Simulation summary

| Compound | Space group | Case | Method | Remark | Result | observed |
|---|---|---|---|---|---|---|
| ordered In1.5Al0.5O3 | #146 | - | LDA | - | frequency of the lowest Γ-point optical mode (negative values denote imaginary frequencies) 138.5 cm⁻¹; average high-frequency dielectric constant 4.465; static refractive index n(0) averaged over directions 2.113; extraordinary minus ordinary refractive index -0.059 | - |
| germanium(II) sulfide | #194 | - | PW91 | - | density of electronic states g(E) within roughly 0.2 eV on either side of the Fermi level 0.126 states/eV per atom | - |
| Rh2Ru3 | #12 | [001]–[010] shear strain: +2.25% | SevenNet-l3i5 (machine-learned potential) | - | energy difference ΔE with respect to the unstrained lattice 1.521 meV/atom; τ 1.544 GPa | - |
| Sb | Cmmm | - | r2SCAN | - | calculated E_gap 0.00 eV | Sb (amorphous): band gap 0.1 eV |
| InSc5N6 | #12 | biaxially strained by +0.5% in the (001) plane | LDA | - | calculated E_gap 0.57 eV | - |
| silver gallium disulfide | #122 | cell parameters taken from AgGaSe2 | HSE06@PBE | - | calculated smallest valence-to-conduction band gap at the same k-point 1.692 eV | unstrained AgGaS2 (chalcopyrite, I-42d): band gap 2.73 eV (300 K) |
| SnSiCS | - | isolated sheet | HSE06 | - | calculated smallest valence-to-conduction band gap at the same k-point 1.477 eV | - |
| SrAl2TiO6 | P4/mmm | on the lattice of SrAl2ZrO6 | PBEsol | - | calculated smallest valence-to-conduction band gap at the same k-point 0.875 eV | - |
| AlNi2As | #31 | - | LDA | - | cell volume per atom 12.6 Å³ per atom | - |
| HfZrCN | #160 | - | PBEsol | - | density of electronic states g(E) within roughly 0.2 eV on either side of the Fermi level 0.238 states/eV per atom; avg. Fermi velocity vF 8.498 10⁵ m/s | - |
| fcc Fe | Fm-3m | - | PBE | not the ground state | avg. Fermi velocity vF 3.685 10⁵ m/s; near-EF spin polarization 16.46 %; largest atomic spin magnetic moment 1.078 μ_B | ordered moment 0.7 μB (γ (fcc), for Fe, approximate, metastable γ-Fe at low temperature) |
| CdZnSe2 | P-4m2 | +1% biaxial strain in the (001) plane | PBEsol | - | hole conductivity effective mass (directional harmonic mean) 0.173 m0; energy difference ΔE with respect to the unstrained lattice 0.810 meV/atom; mean in-plane normal stress in the tension-positive convention 0.566 GPa | - |
| ScCsOS | #25 | - | PBE | doubtful | hole conductivity effective mass (directional harmonic mean) 0.829 m0 | - |
| Ga3P2Sb | #119 | biaxially strained by -4.5% in the (110) plane | GW (G0W0@PBEsol) | - | calculated E_gap 0.81 eV | Ga3P2Sb (alloy, F-43m): band gap 1.65 eV (film) |
| MoTiS4 | #187 | - | GFN1-xTB (tight binding) | doubtful: it relaxed to a cell whose proportions differ from the given one's by over 8% | frequency of the lowest Γ-point optical mode (negative values denote imaginary frequencies) 17.69 cm⁻¹ | - |
| Ru5NbTa2Ti2 | #123 | - | PBEsol | - | density of electronic states g(E) within roughly 0.2 eV on either side of the Fermi level 0.624 states/eV per atom | - |
| CuMo | #123 | - | RPBE | - | density of electronic states g(E) within roughly 0.2 eV on either side of the Fermi level 0.726 states/eV per atom; avg. Fermi velocity vF 5.449 10⁵ m/s | - |
| PbGeSi4N8 | Pm | - | r2SCAN | - | electron effective mass 0.53 m0 | - |
| Zr3Ga2 | P4/mbm | - | LDA | - | density of electronic states g(E) within roughly 0.2 eV on either side of the Fermi level 1.072 states/eV per atom | - |
| NaCrSe2 | R-3m | +3% biaxial strain in the (0001) plane | LDA | - | largest atomic spin magnetic moment 2.924 μ_B; energy difference ΔE with respect to the unstrained lattice 12.64 meV/atom; mean in-plane normal stress in the tension-positive convention 3.422 GPa | unstrained NaCrSe2 (R-3m): ordered moment 2.36 μB (for Cr, powder neutron diffraction) |
| lanthanum scandium oxide | #62 | cell parameters taken from LaYO3 | PBE | - | electron effective mass 1.61 m0 | - |
| MgCdI4 | - | sheet | r2SCAN | - | electron affinity χ 3.87 eV | - |
| palladium monoselenide | #216 | - | PBEsol | - | cell volume per atom 22.0 Å³ per atom | PdSe (P42/mbc): volume 19.50 Å³/atom (153 K, diffraction) |
| HgZnSeTe | R3m | -3% biaxial strain in the (10-10) plane, other dimensions held | HSE06 | - | calculated E_gap 0.68 eV | - |